Computed values

1. monoclinic InAl2GaAs2Sb2 [Pm], +1.5% (010) biaxial strain: hybrid DFT (HSE06) volume 27.9 Å^3/atom
2. YScIn2N4 [P4/mmm], +3.6% biaxial strain in the (001) plane: rSCAN volume 13.5 Å^3/atom
3. tetragonal InBi [P4/nmm]: hybrid DFT (HSE06) volume 30.6 Å^3/atom; vs experiment: volume = 29.88 Å³/atom (diffraction)
4. rhombohedral CdPb3S3Se [R3m]: DFT-PBEsol volume 31.8 Å^3/atom
5. tetragonal MnFe2Rh [I4/mmm]: optPBE-vdW (remark: doubtful) volume 11.6 Å^3/atom
6. Ba2SrMg6N6 [P-31m]: PET-OMat-S+D3(BJ) (machine-learned potential) volume 15.3 Å^3/atom
7. monoclinic BiSI [P21/m]: MACE-MPA-0+D3(BJ) (machine-learned potential) (remark: doubtful: it relaxed to a cell whose proportions differ from the given one's by over 8%) volume 33.0 Å^3/atom; vs experiment: BiSI (Pnma): volume = 29.62 Å³/atom (diffraction)
8. cubic Ti2WPt [Fm-3m]: MS-B86bl volume 15.4 Å^3/atom
9. rhombohedral Ca2Pd3Si [R-3m], +2% (11-20) biaxial strain: hybrid DFT (HSE06) volume 18.8 Å^3/atom
10. dhcp Pd [P63/mmc]: GFN1-xTB (tight binding) volume 15.9 Å^3/atom; vs experiment: Pd (Fm-3m): volume = 14.71 Å³/atom (diffraction)
11. rhombohedral NaGaO2 [R-3m]: DFT (r2SCAN) volume 12.3 Å^3/atom; vs experiment: NaGaO2 (Pna21): volume = 13.12 Å³/atom (diffraction)
12. trigonal Hf2ZrCN2 [P3m1]: rev-vdW-DF2 volume 12.0 Å^3/atom
13. trigonal Ca2YS3 [P-3m1]: DFT-PBEsol volume 21.5 Å^3/atom
14. D022 TaPt3 [I4/mmm]: TM volume 15.4 Å^3/atom; vs experiment: TaPt3 (Pmmn): volume = 15.39 Å³/atom (diffraction)
15. RbLaIn2Cl6 [R3]: DFT-PBEsol volume 35.1 Å^3/atom
16. Sr6SnGeNF [F-43m]: DFT (r2SCAN) volume 27.6 Å^3/atom